According to DFT-r2SCAN, a neutral Ge antisite on the Pd site in orthorhombic PdGe (32 atoms/cell) has an electronic DOS in a window of about ±0.4 eV centered on the Fermi energy of 0.317 states/eV per atom.
At the DFT-PBEsol level, IrCo2CuAl4 [R-3m] shows a lattice constant a of 4.109 Å and a c lattice constant of 20.14 Å.
At the PBE+D3(BJ) level, monoclinic ordered Sn0.5Ge0.5SSe [#6] shows a K_0 of 38 GPa.
In the lab, Bi2Te3 (R-3m) shows a volume of 33.95 Å³/atom (diffraction). At the PET-OMat-S+D3(BJ) (machine-learned potential) level, rhombohedral bismuth telluride Bi2Te3 [#166] shows a cell volume per atom of 34 Å^3/atom.
At the DFT-PBEsol level, the (0001) surface of SiGe [P63/mmc] (12.8 Å film, hydrogen-capped) shows an EA of 3.6 eV.
At the DFT (LDA) level, P at the S position (site 1 of 3) in trigonal ordered Hf0.5Zr0.5S1.5Se0.5 [#156] (site fraction 1/12) (remark: doubtful: it includes the strain energy of another functional's geometry) shows an energy of substitution of 2.5 eV.
At the PBE+D3 level, a 2D form of monoclinic InSe (1 ML) (remark: doubtful: it includes the strain energy of another functional's geometry) shows a ΔE_f of -0.4 eV/atom.
According to rVV10, the neutral Se vacancy in orthorhombic SnSe [#62] (32 atoms/cell) has an average nearest-neighbor outward relaxation at the defect site of -0.373 Å and a largest displacement of a host atom of 0.452 Å.
According to vdW-DF-C09, the (101) surface of BeTa2 [I4/mcm] (9.4 Å film) (remark: doubtful: it includes the strain energy of another functional's geometry) has a surface energy γ of 3.5 J/m².
At the DFT-PBEsol level, monoclinic Sc2TiSiO7 [#8] shows a cell volume per atom of 12 Å^3/atom.
At the PBEsol0 level, Ga3Al3As3Sb2P [P31m] (remark: doubtful: it includes the strain energy of another functional's geometry) shows a mixing energy relative to GaAlAsSb and GaAlAsP in the P3m1 structure of -5.942 meV per atom.
At the HSE06@PBE level, the neutral S vacancy (site 2 of 4) in a sheet of W2MoS4Se2 (27 atoms/cell) shows a computed largest spacing between adjacent energy levels near the Fermi level of 1.906 eV and a computed HOMO-LUMO gap of 1.906 eV.
At the DFT-PBE level, the orthorhombic intermetallic CoFe(010) surface [#38] (6.0 Å thick) shows a surface energy γ of 2.3 J/m².
When GaSe (phase not stated) is measured, the electron affinity is 3.35 eV. According to PBE+D3(BJ), a 2D form of 3R-GaSe (1 ML) has an EA of 3.8 eV.
At the DFT-PBEsol level, the tetragonal gadolinium yttrium nitride GdYN2(110) surface [#123] (4.9 Å thick) shows an average nearest-neighbor distance of 2.247 Å, a vertical distance between the film's topmost and bottommost nuclei of 2.398 Å and a shortest interatomic distance d_min of 2.227 Å.
According to DFT-PBE, the neutral Li vacancy (next to 6 Li and 4 N) in rhombohedral Li16Nb2N8O [#148] (27-site supercell, all Δμ = 0 relative to the elemental phases) has a defect formation energy of 2.7 eV.
According to EAM (force field), the monoclinic intermetallic AgAl5(100) surface [#12] (7.0 Å thick) has a surface energy γ of 1.0 J/m².
According to DFT-PBE, Hf at the Y position in monoclinic yttrium niobium oxide YNbO4 [#4] (site fraction 1/4) (remark: doubtful: the moment doesn't fit the electron count, so bands are partly filled on this k-mesh) has a M_tot per cell of 0.778 μ_B and a largest local spin magnetic moment μ_spin of 0.262 μ_B.
According to DFT-PBE, the trigonal Pb3SSeTe(11-20) surface [#156] (8.9 Å thick) has an average nearest-neighbor distance of 2.858 Å, a vertical distance between the film's topmost and bottommost nuclei of 7.193 Å and a shortest interatomic distance d_min of 2.751 Å.
At the DFT-PBEsol level, the orthorhombic GaAl2AsSb2(100) surface [#44] (4.2 Å thick) shows a surface energy γ of 0.5 J/m².
At the DFT-r2SCAN level, Sc4AlN5 [Immm] shows a hole conductivity effective mass (directional harmonic mean) of 0.376 m₀.
At the PBE+D3(BJ) level, rhombohedral cesium sodium gallium chloride Cs2NaGaCl6 [#166] (remark: doubtful: it includes the strain energy of another functional's geometry) shows a ΔE_f of -1.8 eV/atom.
At the PBE+D3(BJ) level, a sheet of MoReS4 [Pmmn] (2 layers) shows an electronic DOS in a window of about ±0.2 eV centered on the Fermi energy of 0.455 states/eV per atom.
According to CHGNet 0.3.0 (machine-learned potential), the (110) facet of roquesite (CuInS2) (3.9 Å thick) has a surface energy γ of 0.2 J/m².
At the rev-vdW-DF2 level, Se at the Te position in tetragonal HfSiTe [#129] (site fraction 1/8) (remark: doubtful: it includes the strain energy of another functional's geometry) shows an energy of substitution of -0.7 eV.
According to DFT (LDA), a 2D form of 2H-WS2 (3 monolayers) has a cleaving energy of 0.2 J/m².
At the HSE03 level, the (11-20) surface of InGaAs2 [P3m1] (6.3 Å film) shows an EA of 4.2 eV.
At the DFT-PBEsol level, the tetragonal WGeSi(100) surface [#107] (6.5 Å thick) shows a surface energy γ of 2.6 J/m².
According to rev-vdW-DF2, L12 Fe3Ni [#221] has a net magnetization of 1.4 μB/atom.
At the DFT-PBE level, orthorhombic BaPbTiSnO6 [#44] shows a hole conductivity effective mass (directional harmonic mean) of 1.044 m₀ and a highest zone-center phonon frequency of the computed cell of 763.8 cm⁻¹.
At the DFT-PBEsol level, the rhombohedral ordered Cd0.2Hg0.2Zn0.6S(11-20) surface [#160] (7.8 Å thick) shows a computed min. direct gap of 1.669 eV.
At the r²SCAN+D3(BJ) level, a 2D form of monoclinic ordered Hf0.5Zr0.5SSe [#8] (1 ML) (remark: doubtful) shows a CBM effective mass of 0.41 m₀.